Cd7S2Se2Te3 (C2/m) was studied in r2SCAN meta-GGA, where its density of states within about 0.4 eV of the Fermi level equals 0.175 states/eV per atom.
Within MACE-MPA-0 (machine-learned potential), Sr4In6O12Te (I-43m) is found to have a longitudinal speed of sound in a polycrystal of 3.943 km/s, a transverse speed of sound in a polycrystal of 1.318 km/s and an elastic Debye temperature of 154.6 K.
Within PET-OMat-S (machine-learned potential), Ni4AlGe3 (Im-3m) is found to have a transverse speed of sound in a polycrystal of 1.544 km/s and an elastic Debye temperature of 224.2 K.
WMoS3Se (P3m1) (at p = 4 GPa) was studied in PBEsol+DMFT, where its largest lasting moment of a d shell in the paramagnet equals 0.062 μB and its largest instantaneous moment of a d shell equals 1.724 μB.
Within PET-OMat-S (machine-learned potential), BaMgZrSe4 (P4/nbm) (+2.4% biaxial strain in (001), no Poisson relaxation) is found to have a lowest optical phonon at the zone centre (negative if imaginary) of 36.01 cm⁻¹.
CsIn4Cl5 (I4/m) was studied in r2SCAN meta-GGA, where its lowest optical phonon at the zone centre (negative if imaginary) equals -53.20 cm⁻¹, its mean electronic relative permittivity equals 4.011 and its long-wavelength refractive index (mean over directions) equals 2.003.
Within MACE-MPA-0 (machine-learned potential), Zn2Ga2O5 (R3m) ((10-10)-plane biaxial strain: -3%) is found to have a lowest optical phonon at the zone centre (negative if imaginary) of 55.37 cm⁻¹.
zinc-blende beryllium selenide ((111)-plane biaxial strain: -1.2%) was studied in GFN1-xTB (tight binding), where its energy relative to the unstrained cell equals 3.556 meV/atom and its mean in-plane stress, positive in tension equals -2.867 GPa.
MgHg3S2Se2 (R3m) was studied in r2SCAN meta-GGA, where its density equals 6.543 g/cm³, its mean distance to the nearest neighbour equals 2.578 Å, its lattice constant a equals 4.236 Å, its lattice constant c equals 41.56 Å and its mean distance from the Hg site to its 4 nearest neighbours equals 2.618 Å.
zinc indium selenide (ZnIn2Se4) (P-42m) was studied in vdW-DF3-opt1, where its elastic constant C13 equals 32.46 GPa, its elastic constant C33 equals 55.62 GPa, its elastic constant C44 equals 29.60 GPa, its Poisson's ratio (Hill average) equals 0.283, its longitudinal speed of sound in a polycrystal equals 3.513 km/s and its transverse speed of sound in a polycrystal equals 1.933 km/s.
Within MACE-MPA-0 (machine-learned potential), Ta2Se3 (P21/m) is found to have a volume of 20.6 Å³ per atom.
SrCo3O4 (P4/mmm) was studied in DFT (PBEsol), where its density equals 5.380 g/cm³, its mean distance to the nearest neighbour equals 1.953 Å, its lattice constant a equals 5.327 Å, its lattice constant c equals 3.572 Å and its mean distance from Co to its 4 nearest neighbours equals 1.871 Å.
LaGaTe2 (Pmc2_1) was studied in LMBJ, where its hole mass (harmonic mean over directions) equals 0.409 m_e.
Within r²SCAN+D3(BJ), 1T-HfSe2 (P-3m1) (-1.6% uniaxial strain along [11-20]) is found to have an energy relative to the unstrained cell of 2.585 meV/atom and a uniaxial stress, positive in tension of -2.025 GPa.
LaMn2Si2 (I4/mmm) was studied in r2SCAN meta-GGA (remark: doubtful), where its largest spin moment on one atom equals 2.508 μB. In the lab, LaMn2Si2 (I4/mmm) shows an ordered moment of 2.74 μB (for Mn, 4.2 K, neutron powder diffraction).
Ge5S2Se2Te (R3m) was studied in HSE06 hybrid DFT, where its calculated smallest direct gap equals 0.877 eV and its hole mass (harmonic mean over directions) equals 0.469 m_e.
Within rVV10, MnPd3 (R-3m) is found to have a density of states within about 0.4 eV of the Fermi level of 1.010 states/eV per atom, a spin polarisation near the Fermi level of 7.23 % and a largest spin moment on one atom of 3.843 μB. Experiment gives MnPd3 (long-period Cu3Au-type superlattice, I4/mmm) an ordered moment of 4.1 μB (powder, for Mn, neutron diffraction).
Within optB88-vdW, LaAu5 (P6/mmm) is found to have a volume of 21.8 Å³ per atom.
Within HSE06 hybrid DFT, Bi3SbO2Te4 (Cm) (cell parameters taken from Bi3SbO2Se4) is found to have a calculated band gap of 0.85 eV.
Within HSE06 hybrid DFT, baddeleyite-type hafnia (+2% biaxial strain in (010), no Poisson relaxation) is found to have a calculated smallest direct gap of 5.763 eV. As measured, unstrained HfO2 (monoclinic, P21/c) has a smallest direct gap of 5.61 eV (powder, 300 K, diffuse reflectance).
Within DFT (PBEsol), Sn4AsBr5 (C2/m) is found to have a shear modulus (Hill average) of 6.60 GPa, a Young's modulus (Hill average) of 16.85 GPa, a highest zone-centre vibration of the computed cell of 160.5 cm⁻¹, a Poisson's ratio (Hill average) of 0.277, a longitudinal speed of sound in a polycrystal of 2.115 km/s and a transverse speed of sound in a polycrystal of 1.175 km/s.
In3Al2P3As2 (Imm2) was studied in r2SCAN meta-GGA, where its volume equals 24.5 Å³ per atom.
SrPbP (P4/nmm) (at p = 4.5 GPa) was studied in HSE06 hybrid DFT (remark: without LO-TO splitting), where its highest zone-center phonon frequency equals 353 cm⁻¹.
Within DFT (PBEsol), LaCuPb (P63mc) is found to have a formation energy of -0.44 eV per atom.
Within DFT (PBEsol), Re5Ga (Cmmm) (+3% biaxial strain in the (100) plane, other dimensions held) is found to have a lowest optical phonon at the zone centre (negative if imaginary) of 34.82 cm⁻¹.
Within WC, Be2Hg4TeSe5 (Cm) (-4.5% biaxial strain in (001), no Poisson relaxation) is found to have a calculated band gap of 0.22 eV.
Cu3PSe4 (I-42m) was studied in r2SCAN meta-GGA, where its volume equals 20.4 Å³ per atom. As measured, Cu3PSe4 (Pmn21) has a volume of 20.39 Å³/atom (diffraction).
Within rev-vdW-DF2, AlAsSiSe (P3m1) is found to have a bulk modulus of 31 GPa.
Within HSE06 hybrid DFT, CaZn5Te6 (P-31m) (remark: doubtful: the cell and its end members may not have kept one structure) is found to have an energy of mixing from CaTe and ZnTe in the P63/mmc structure of 39.82 meV/atom.
Within mBEEF, Mo6AlGe (Pm-3) is found to have a formation energy of -0.23 eV per atom.
MgPb2ZnTe4 (R3m) (cell parameters taken from MgHg2ZnTe4) was studied in DFT (PBEsol) (remark: without LO-TO splitting), where its highest zone-center phonon frequency equals 315 cm⁻¹.
Na4GaBr5 (I4/m) was studied in r2SCAN meta-GGA, where its volume equals 27.4 Å³ per atom.